Calculated properties

Within GW (G₀W₀@LDA), γ-In₂S₃ ((0001) biaxial strain, ε = +1%) is found to have a computed band gap of 1.2 eV. Experimentally, In2S3 (γ, P-3m1) has an optical gap of 1.44 eV (300 K, Sb-doped, absorption).
Nb1 O5 Ta1 (P2₁/m) was studied in PBE, where its computed band gap equals 2.3 eV.
2H-AgAlO₂ (ε_biax = +1.5% in the (0001) plane, all other strains zero) was studied in GW (G₀W₀@PBEsol), where its computed band gap equals 2.7 eV. Experimentally, unstrained AgAlO2 (orthorhombic β, Pna21) has a band gap of 2.95 eV.
Within HSE03, Se1 Te11 (C2) ((001) biaxial strain, ε = +2%) is found to have a computed band gap of 0.2 eV.
Al1 As1 In1 Sb1 (P3m1) (using the GaAlAsSb cell parameters) was studied in HSEsol, where its computed band gap equals 1.0 eV.
Within HSE06@PBE, As1 B1 (F4̄3m) (using the BP cell parameters) is found to have a computed band gap of 1.7 eV. When unstrained As1 B1 (cubic (zinc blende), F-43m) is measured, the band gap is 1.82 eV (single crystal, 300 K, UV-visible absorption).
Within PBE, C1 N2 Nb1 Ti2 (I4mm) (using the Hf₂NbCN₂ cell parameters) is found to have a computed band gap of 0.0 eV.
Ge1 O4 Si1 (Cmmm) was studied in WC, where its computed band gap equals 2.6 eV.